r2SCAN+rVV10 predicts that Ge1 Zr2 (I4/mcm) has a fully quasi-harmonic mean linear thermal expansivity at T = 300 K computed with r2SCAN of 7.6 10⁻⁶/K and a fraction of the positive contribution to thermal expansion canceled by modes with negative Grüneisen parameters at 300 K (r2SCAN) of 0.00 %.

DFT (r2SCAN) predicts that Y₃In₂Ga₃O₁₂ garnet has a fully quasi-harmonic mean linear thermal expansivity at T = 300 K computed with r2SCAN of 7.4 10⁻⁶/K and a fraction of the positive contribution to thermal expansion canceled by modes with negative Grüneisen parameters at 300 K (r2SCAN) of 0.00 %.

DFT (r2SCAN) gives Al1 N1 Zr3 (Cmcm) a fully quasi-harmonic mean linear thermal expansivity at T = 300 K computed with r2SCAN of 6.7 10⁻⁶/K and a fraction of the positive contribution to thermal expansion canceled by modes with negative Grüneisen parameters at 300 K (r2SCAN) of 0.00 %.

r2SCAN+rVV10 gives Dy2 Ni1 Sb4 (P4̄m2) a fully quasi-harmonic mean linear thermal expansivity at T = 300 K computed with r2SCAN of 12.0 10⁻⁶/K and a fraction of the positive contribution to thermal expansion canceled by modes with negative Grüneisen parameters at 300 K (r2SCAN) of 0.00 %.

DFT (r2SCAN) gives Nb8 O14 Sr1 (Pbam) a fully quasi-harmonic mean linear thermal expansivity at T = 300 K computed with r2SCAN of 6.8 10⁻⁶/K and a fraction of the positive contribution to thermal expansion canceled by modes with negative Grüneisen parameters at 300 K (r2SCAN) of 0.00 %.

DFT (r2SCAN) gives C1 Hf2 Pb1 (P6₃/mmc) a fully quasi-harmonic mean linear thermal expansivity at T = 300 K computed with r2SCAN of 7.7 10⁻⁶/K and a fraction of the positive contribution to thermal expansion canceled by modes with negative Grüneisen parameters at 300 K (r2SCAN) of 0.00 %. Experimentally, it has a linear thermal expansion coefficient of 8.3 10⁻⁶/K (211 MAX phase, polycrystal, dilatometry).

DFT (r2SCAN) gives δ-TiN a fully quasi-harmonic mean linear thermal expansivity at T = 300 K computed with r2SCAN of 7.2 10⁻⁶/K and a fraction of the positive contribution to thermal expansion canceled by modes with negative Grüneisen parameters at 300 K (r2SCAN) of 0.00 %. In the lab, it shows a linear thermal expansion coefficient of 9.4 10⁻⁶/K (mean coefficient).

DFT (r2SCAN) gives AlTi4N3 (P63/mmc) a fully quasi-harmonic mean linear thermal expansivity at T = 300 K computed with r2SCAN of 7.3 10⁻⁶/K and a fraction of the positive contribution to thermal expansion canceled by modes with negative Grüneisen parameters at 300 K (r2SCAN) of 0.00 %. When it is measured, the linear thermal expansion coefficient is 9.7 10⁻⁶/K (polycrystal, 298 to 1370 K, dilatometry).

DFT (r2SCAN) gives B19 WIr a fully quasi-harmonic mean linear thermal expansivity at T = 300 K computed with r2SCAN of 6.0 10⁻⁶/K and a fraction of the positive contribution to thermal expansion canceled by modes with negative Grüneisen parameters at 300 K (r2SCAN) of 0.00 %.

r2SCAN+rVV10 gives Ca4 La1 Te5 (I4/mmm) a fully quasi-harmonic mean linear thermal expansivity at T = 300 K computed with r2SCAN of 14.2 10⁻⁶/K and a fraction of the positive contribution to thermal expansion canceled by modes with negative Grüneisen parameters at 300 K (r2SCAN) of 1 %.